Computed values

crystal & case & functional & molecular-field Néel point (HSE06 fit to ordered spin states) [K] & Weiss temperature θ from exchange constants fitted to HSE06 spin-configuration energies [K] & HSE06 spin-wave bandwidth from exchange constants fitted to magnetic orderings [meV] & magnon velocity from HSE06 energy mapping [km s⁻¹] & measured \\
\hline
Al2CoO4 spinel & transition: Néel & HSE06 fit to orders & 24 & -52 & 3 & 0.3 & Curie-Weiss temperature -109 K (by SQUID magnetometry, on a powder) \\
rocksalt NiO & transition: Néel & HSE06 fit to orders & 439 & -401 & 119 & 40.5 & Curie-Weiss temperature -1310 K, highest magnon energy 117 meV (roughly, at 78 K, by inelastic neutron scattering, on a crystal with four domains) \\